DFT results

When CsCl-type FeRh is calculated with DFT-r2SCAN, the D(E) averaged from about 0.2 eV below to about 0.2 eV above EF is 0.781 states/eV per atom, the mean Fermi speed is 3.226 10⁵ m/s, the spin polarisation near the Fermi level is -80.99 %, the Hill shear modulus is 83.71 GPa, the Young's modulus E in the Hill approximation is 222.5 GPa and the elastic stiffness coefficient c11 is 302.1 GPa. In experiments on it, the Young's modulus is 170 GPa (measured Young's modulus).
When NbSSe (P-3m1) is calculated with PBE+D3(BJ), the D(E) averaged from about 0.2 eV below to about 0.2 eV above EF is 0.889 states/eV per atom.
We ran WC on Ti2WMoSi4 (Pm) (+2% biaxial strain in the (001) plane) and found that its D(E) averaged from about 0.2 eV below to about 0.2 eV above EF is 0.464 states/eV per atom.
When Sn2CGe (Pmm2) is calculated with r²SCAN+rVV10, the D(E) averaged from about 0.2 eV below to about 0.2 eV above EF is 0.418 states/eV per atom and the mean Fermi speed is 6.448 10⁵ m/s.
When Ni3Cu (I4/mmm) is calculated with DFT-PBE (remark: doubtful), the D(E) averaged from about 0.2 eV below to about 0.2 eV above EF is 1.246 states/eV per atom.
When V6GaSi (Pm-3) (-1.5% biaxial strain in the (001) plane) is calculated with DFT-PBEsol, the D(E) averaged from about 0.2 eV below to about 0.2 eV above EF is 1.480 states/eV per atom, the total energy per atom referenced to zero strain is 3.610 meV atom⁻¹ and the ⟨σ∥⟩ (tension positive) is -4.066 GPa.
When EuCuP (P63/mmc) is calculated with DFT-PBE (remark: doubtful), the D(E) averaged from about 0.2 eV below to about 0.2 eV above EF is 0.946 states/eV per atom and the spin polarisation near the Fermi level is 94.37 %.
We ran DFT-PBE on AlB4N4P (R3m) ((0001) plane strained biaxially by +1.5%) and found that its D(E) averaged from about 0.2 eV below to about 0.2 eV above EF is 0.026 states/eV per atom, its total energy per atom referenced to zero strain is 5.802 meV atom⁻¹ and its ⟨σ∥⟩ (tension positive) is 7.826 GPa.